Calculated properties

When a (211)-oriented Tb2Ge2O7 surface (space group Fd-3m) is calculated with r2SCAN (remark: 4f levels left out), the ionization potential is 5.78 eV.

When ZrMo2N4 (space group Pbcn) is calculated with r2SCAN, the calculated direct band gap is 1.19 eV.

We ran r2SCAN on the sodium iridium silicide NaIr2Si2 (space group I4/mmm) and found that its volume per atom is 16.2 Å^3/atom.

When the zinc phosphide ZnP2 (space group P2_1/c) is calculated with HSE06, the calculated band-gap energy is 1.52 eV. As measured, ZnP2 (P41212) has a band gap of 2.21 eV (optical spectra).

We ran r2SCAN, against HSE06's band edges on interstitial Ag in Mg2SiO4 (space group Fd-3m) and found that its defect donor level below the conduction band edge is 2.05 eV, its acceptor ionization energy ΔEA from the valence band edge is 6.12 eV and its deepest defect level measured from the nearest band edge is 2.05 eV.

When PaVSiO7 (space group P2_13) is calculated with HSE06, the calculated band-gap energy is 4.61 eV.

We ran HSE06+D3 on Rb2SeS4 (space group C2) and found that its calculated direct band gap is 2.34 eV and its density is 2.98 g/cm³.

We ran HSEsol on Mg11GaSe8S4 (space group P1) and found that its volume per atom is 24.6 Å^3/atom.